Simulation summary

WMo3 (Fm-3m)
functional: DFT (r2SCAN)
remark: metallic, and in good metals electrons carry most of the heat
electronic thermal conductivity from the Wiedemann–Franz law at 300 K: 110 W/(m K)
bulk/shear modulus ratio: 2.08
v$_l$: 6.13 km s⁻¹
shear wave velocity: 3.32 km s⁻¹
average sound speed v$_{avg}$: 3.70 km s⁻¹
characteristic Debye temperature Θ: 440 K
κ$_{min}$: 1.1 W/(m K)

LaAuGa$_6$ (P4/mmm, No. 123)
functional: DFT (r2SCAN)
remark: metallic, and in good metals electrons carry most of the heat
electronic thermal conductivity from the Wiedemann–Franz law at 300 K: 37 W/(m K)
bulk/shear modulus ratio: 2.18
v$_l$: 4.11 km s⁻¹
shear wave velocity: 2.19 km s⁻¹
average sound speed v$_{avg}$: 2.45 km s⁻¹
characteristic Debye temperature Θ: 270 K
κ$_{min}$: 0.65 W/(m K)

Sc5Sb4Te (I4/m)
functional: r2SCAN+rVV10
remark: metallic, and in good metals electrons carry most of the heat
electronic part of the thermal conductivity (WF law, r2SCAN, 300 K): 37 W/(m K)
bulk/shear modulus ratio: 1.64
v$_l$: 4.87 km s⁻¹
shear wave velocity: 2.82 km s⁻¹
average sound speed v$_{avg}$: 3.13 km s⁻¹
characteristic Debye temperature Θ: 318 K
κ$_{min}$: 0.68 W/(m K)

Ta$_4$CuGe (I422, No. 97)
functional: DFT (r2SCAN)
remark: metallic, and in good metals electrons carry most of the heat
electronic thermal conductivity from the Wiedemann–Franz law at 300 K: 17 W/(m K)
bulk/shear modulus ratio: 1.64
v$_l$: 5.21 km s⁻¹
shear wave velocity: 3.02 km s⁻¹
average sound speed v$_{avg}$: 3.35 km s⁻¹
characteristic Debye temperature Θ: 394 K
κ$_{min}$: 0.97 W/(m K)

Hf3ZrPd2 (P4mm)
functional: DFT (r2SCAN)
remark: metallic, and in good metals electrons carry most of the heat
electronic thermal conductivity from the Wiedemann–Franz law at 300 K: 35 W/(m K)
bulk/shear modulus ratio: 2.49
v$_l$: 4.24 km s⁻¹
shear wave velocity: 2.17 km s⁻¹
average sound speed v$_{avg}$: 2.43 km s⁻¹
characteristic Debye temperature Θ: 269 K
κ$_{min}$: 0.66 W/(m K)

NiGe2 (Pnnm)
functional: DFT (r2SCAN)
remark: metallic, and in good metals electrons carry most of the heat
electronic thermal conductivity from the Wiedemann–Franz law at 300 K: 47 W/(m K)
bulk/shear modulus ratio: 1.94
v$_l$: 5.22 km s⁻¹
shear wave velocity: 2.88 km s⁻¹
average sound speed v$_{avg}$: 3.21 km s⁻¹
characteristic Debye temperature Θ: 385 K
κ$_{min}$: 0.99 W/(m K)

ordered TiSb$_{0.5}$P$_{0.5}$ (P6$_3$/mmc, No. 194)
functional: DFT (r2SCAN)
remark: metallic, and in good metals electrons carry most of the heat
electronic thermal conductivity from the Wiedemann–Franz law at 300 K: 23 W/(m K)
bulk/shear modulus ratio: 1.58
v$_l$: 6.25 km s⁻¹
shear wave velocity: 3.66 km s⁻¹
average sound speed v$_{avg}$: 4.06 km s⁻¹
characteristic Debye temperature Θ: 461 K
κ$_{min}$: 1.1 W/(m K)

Pd3Si (C2/m)
functional: DFT (r2SCAN)
remark: metallic, and in good metals electrons carry most of the heat
κ$_e$ at 300 K (Wiedemann–Franz, PBEsol): 31 W/(m K)
bulk/shear modulus ratio: 3.23
v$_l$: 4.81 km s⁻¹
shear wave velocity: 2.25 km s⁻¹
average sound speed v$_{avg}$: 2.54 km s⁻¹
characteristic Debye temperature Θ: 310 K
κ$_{min}$: 0.87 W/(m K)

LaMg2AuSn (I4mm)
functional: DFT (r2SCAN)
remark: metallic, and in good metals electrons carry most of the heat
electronic thermal conductivity from the Wiedemann–Franz law at 300 K: 25 W/(m K)
bulk/shear modulus ratio: 2.15
v$_l$: 3.92 km s⁻¹
shear wave velocity: 2.10 km s⁻¹
average sound speed v$_{avg}$: 2.34 km s⁻¹
characteristic Debye temperature Θ: 239 K
κ$_{min}$: 0.53 W/(m K)

LaCuSi (P6$_3$/mmc, No. 194)
functional: DFT (r2SCAN)
remark: metallic, and in good metals electrons carry most of the heat
electronic thermal conductivity from the Wiedemann–Franz law at 300 K: 15 W/(m K)
bulk/shear modulus ratio: 1.80
v$_l$: 5.04 km s⁻¹
shear wave velocity: 2.84 km s⁻¹
average sound speed v$_{avg}$: 3.16 km s⁻¹
characteristic Debye temperature Θ: 339 K
κ$_{min}$: 0.77 W/(m K)

Cu$_3$InS$_4$ (I-42m, No. 121)
functional: DFT (r2SCAN)
remark: metallic, and in good metals electrons carry most of the heat
electronic thermal conductivity from the Wiedemann–Franz law at 300 K: 26 W/(m K)
bulk/shear modulus ratio: 3.79
v$_l$: 4.86 km s⁻¹
shear wave velocity: 2.15 km s⁻¹
average sound speed v$_{avg}$: 2.42 km s⁻¹
characteristic Debye temperature Θ: 270 K
κ$_{min}$: 0.71 W/(m K)

In$_2$SbSe (P4/mmm, No. 123)
functional: r2SCAN+rVV10
remark: metallic, and in good metals electrons carry most of the heat
κ$_e$ at 300 K (Wiedemann–Franz, PBEsol): 37 W/(m K)
bulk/shear modulus ratio: 1.88
v$_l$: 3.92 km s⁻¹
shear wave velocity: 2.19 km s⁻¹
average sound speed v$_{avg}$: 2.43 km s⁻¹
characteristic Debye temperature Θ: 244 K
κ$_{min}$: 0.52 W/(m K)

ScRhPdCu (Pmmm)
functional: DFT (r2SCAN)
remark: metallic, and in good metals electrons carry most of the heat
electronic thermal conductivity from the Wiedemann–Franz law at 300 K: 56 W/(m K)
bulk/shear modulus ratio: 2.48
v$_l$: 5.26 km s⁻¹
shear wave velocity: 2.69 km s⁻¹
average sound speed v$_{avg}$: 3.01 km s⁻¹
characteristic Debye temperature Θ: 367 K
κ$_{min}$: 0.99 W/(m K)

DyPtGa (Pnma, No. 62)
functional: DFT (r2SCAN)
remark: metallic, and in good metals electrons carry most of the heat
electronic thermal conductivity from the Wiedemann–Franz law at 300 K: 21 W/(m K)
bulk/shear modulus ratio: 3.66
v$_l$: 3.73 km s⁻¹
shear wave velocity: 1.67 km s⁻¹
average sound speed v$_{avg}$: 1.88 km s⁻¹
characteristic Debye temperature Θ: 209 K
κ$_{min}$: 0.55 W/(m K)

RhPdGe2 (Pmc21)
functional: DFT (r2SCAN)
remark: metallic, and in good metals electrons carry most of the heat
electronic thermal conductivity from the Wiedemann–Franz law at 300 K: 16 W/(m K)
bulk/shear modulus ratio: 2.56
v$_l$: 4.99 km s⁻¹
shear wave velocity: 2.53 km s⁻¹
average sound speed v$_{avg}$: 2.83 km s⁻¹
characteristic Debye temperature Θ: 337 K
κ$_{min}$: 0.89 W/(m K)

SrYPt$_2$As$_2$ (P6$_3$/mmc, No. 194)
functional: DFT (r2SCAN)
remark: metallic, and in good metals electrons carry most of the heat
electronic thermal conductivity from the Wiedemann–Franz law at 300 K: 23 W/(m K)
bulk/shear modulus ratio: 2.52
v$_l$: 4.05 km s⁻¹
shear wave velocity: 2.06 km s⁻¹
average sound speed v$_{avg}$: 2.31 km s⁻¹
characteristic Debye temperature Θ: 246 K
κ$_{min}$: 0.58 W/(m K)

Rh$_2$Al$_5$ (P6$_3$/mmc, No. 194)
functional: DFT (r2SCAN)
remark: metallic, and in good metals electrons carry most of the heat
electronic thermal conductivity from the Wiedemann–Franz law at 300 K: 32 W/(m K)
bulk/shear modulus ratio: 1.67
v$_l$: 6.91 km s⁻¹
shear wave velocity: 3.99 km s⁻¹
average sound speed v$_{avg}$: 4.43 km s⁻¹
characteristic Debye temperature Θ: 534 K
κ$_{min}$: 1.4 W/(m K)

RhAl$_5$ (I4/mcm, No. 140)
functional: DFT (r2SCAN)
remark: metallic, and in good metals electrons carry most of the heat
electronic thermal conductivity from the Wiedemann–Franz law at 300 K: 17 W/(m K)
bulk/shear modulus ratio: 2.27
v$_l$: 6.63 km s⁻¹
shear wave velocity: 3.49 km s⁻¹
average sound speed v$_{avg}$: 3.91 km s⁻¹
characteristic Debye temperature Θ: 457 K
κ$_{min}$: 1.2 W/(m K)

Mo$_2$C (P-3m1, No. 164)
functional: DFT (r2SCAN)
remark: metallic, and in good metals electrons carry most of the heat
electronic thermal conductivity from the Wiedemann–Franz law at 300 K: 59 W/(m K)
bulk/shear modulus ratio: 1.88
v$_l$: 7.33 km s⁻¹
shear wave velocity: 4.09 km s⁻¹
average sound speed v$_{avg}$: 4.55 km s⁻¹
characteristic Debye temperature Θ: 584 K
κ$_{min}$: 1.6 W/(m K)
measured: Mo2C (Pbcn): longitudinal speed of sound 6.906 km/s (polycrystal, ultrasonic pulse-echo), transverse speed of sound 3.905 km/s (polycrystal, ultrasonic pulse-echo), mean speed of sound 4.343 km/s (polycrystal, ultrasonic pulse-echo); Mo2C (α, orthorhombic, Pbcn): Debye temperature 473 K (calorimetric, counted per Mo atom only; nominal composition Mo0.65C0.35)

PtSi (I4/mcm, No. 140)
functional: DFT (r2SCAN)
remark: metallic, and in good metals electrons carry most of the heat
electronic thermal conductivity from the Wiedemann–Franz law at 300 K: 37 W/(m K)
bulk/shear modulus ratio: 3.32
v$_l$: 4.50 km s⁻¹
shear wave velocity: 2.09 km s⁻¹
average sound speed v$_{avg}$: 2.35 km s⁻¹
characteristic Debye temperature Θ: 259 K
κ$_{min}$: 0.66 W/(m K)

θ-CuAl$_2$
functional: DFT (r2SCAN)
remark: metallic, and in good metals electrons carry most of the heat
electronic thermal conductivity from the Wiedemann–Franz law at 300 K: 130 W/(m K)
bulk/shear modulus ratio: 2.62
v$_l$: 6.19 km s⁻¹
shear wave velocity: 3.11 km s⁻¹
average sound speed v$_{avg}$: 3.49 km s⁻¹
characteristic Debye temperature Θ: 427 K
κ$_{min}$: 1.2 W/(m K)
measured: Debye temperature 402 K (single crystal, from elastic constants, pulse-echo-overlap elastic constants at 4.2 K)

LaYCu$_2$Si$_2$ (P-3m1, No. 164)
functional: DFT (r2SCAN)
remark: metallic, and in good metals electrons carry most of the heat
κ$_e$ at 300 K (Wiedemann–Franz, PBEsol): 20 W/(m K)
bulk/shear modulus ratio: 1.66
v$_l$: 5.44 km s⁻¹
shear wave velocity: 3.15 km s⁻¹
average sound speed v$_{avg}$: 3.49 km s⁻¹
characteristic Debye temperature Θ: 383 K
κ$_{min}$: 0.89 W/(m K)

Zr$_3$Zn (Pm-3n, No. 223)
functional: DFT (r2SCAN)
remark: metallic, and in good metals electrons carry most of the heat
electronic thermal conductivity from the Wiedemann–Franz law at 300 K: 16 W/(m K)
bulk/shear modulus ratio: 1.83
v$_l$: 5.02 km s⁻¹
shear wave velocity: 2.82 km s⁻¹
average sound speed v$_{avg}$: 3.14 km s⁻¹
characteristic Debye temperature Θ: 341 K
κ$_{min}$: 0.79 W/(m K)

HfCuSiAs (P4/nmm, No. 129)
functional: DFT (r2SCAN)
remark: metallic, and in good metals electrons carry most of the heat
electronic thermal conductivity from the Wiedemann–Franz law at 300 K: 46 W/(m K)
bulk/shear modulus ratio: 1.68
v$_l$: 5.20 km s⁻¹
shear wave velocity: 3.00 km s⁻¹
average sound speed v$_{avg}$: 3.33 km s⁻¹
characteristic Debye temperature Θ: 394 K
κ$_{min}$: 0.99 W/(m K)